Benchmark for C8H10MnN12 (P-1)

Volume. Calculations give 9.98 Å³/atom with r²SCAN+rVV10. Experiment gives 10.41 Å³/atom (100 K, diffraction).